Calculated properties

1. tetragonal FeTe in P4/nmm, sheet, 3 layers: rev-vdW-DF2 electron work function 4.5 eV; vs observed: FeTe (P4/nmm): work function 4.43 eV (film, 10 layers, (001) face, UPS)
2. Hg, thin (001)-oriented layer, about 8 Å thick, with Li for the outermost Hg: r2SCAN electron work function 3.1 eV
3. NbW, thin (100)-oriented layer, about 10 Å thick, with Re for the outermost Nb: LDA electron work function 4.5 eV
4. MgNi2P in Pnma, (100) surface, 16.0 Å film: r2SCAN electron work function 3.4 eV
5. Ge2HSn2, 2D sheet, with F for the outermost H: PBE+D3(BJ) electron work function 7.1 eV
6. Ca2Cl2CuO2(1 0 0) surface in #139, 9.6 Å film: r2SCAN electron work function 4.5 eV
7. B2 CoFe(1 1 0) surface, 16.1 Å film: optB88-vdW electron work function 5.1 eV
8. IrPt(1 0 0) surface in #12, 9.0 Å film: rev-vdW-DF2 electron work function 5.9 eV
9. ordered Sn0.5Ge0.5(0 0 1) surface in #51, 18.8 Å film, hydrogen-capped: PBE electron work function 4.5 eV
10. Ti3Cr2N5 in C2/m, (100) surface, 16.7 Å film: PBEsol electron work function 4.8 eV
11. Mo3Ni(1 1 1) surface in #221, 4.4 Å film: PBEsol electron work function 4.6 eV
12. Ge2S5Sc2, Sc-site Hf (Hf_Sc) in a sheet, 25% Hf: PBEsol (remark: doubtful) electron work function 5.0 eV
13. dhcp La in P63/mmc, (0001) surface, 9.1 Å film: revPBE electron work function 3.0 eV; vs observed: La (P63/mmc): work function 3.3 eV (thermal work function)
14. AgFeAs in P4/nmm, (001) surface, 18.3 Å film: r2SCAN (remark: doubtful) electron work function 3.5 eV
15. ReSSe, 2D sheet: LDA (remark: doubtful) electron work function 4.4 eV
16. Zr2Rh in I4/mcm, (101) surface, 8.4 Å film: PBEsol electron work function 3.8 eV